Computed values

- ordered AlAs0.25P0.75 (No. 215): DFT-HSE06 calculated electronic band gap 2.09 eV
- ordered Cd0.2Zn0.8S0.2Se0.8 (No. 44), (100)-oriented surface, 4.1 Å film: PBE+D3 calculated electronic band gap 2.68 eV
- rhombohedral perovskite LaAlO3: HSEsol calculated electronic band gap 5.47 eV; vs experiment: band gap 5.6 eV (single crystal, optical measurement)
- Li2CaGeO4 (No. 121): HSE06@PBE calculated electronic band gap 6.11 eV
- BaZnBO3F (No. 174): r²SCAN0 calculated electronic band gap 6.31 eV; vs experiment: optical gap 5.56 eV (UV cut-off)
- InGaS2 (Pmn21), (100) surface, 3.8 Å film: HSEsol calculated electronic band gap 1.85 eV
- rock-salt PbTe (Fm-3m), (001) surface, 9.7 Å film: DFT (LDA) calculated electronic band gap 0.68 eV; vs experiment: bulk PbTe (Fm-3m): band gap 0.29 eV (powder, diffuse reflectance)
- SiO2, (0001)-cut slab, about 9 Å thick: HSE06@PBE calculated electronic band gap 5.64 eV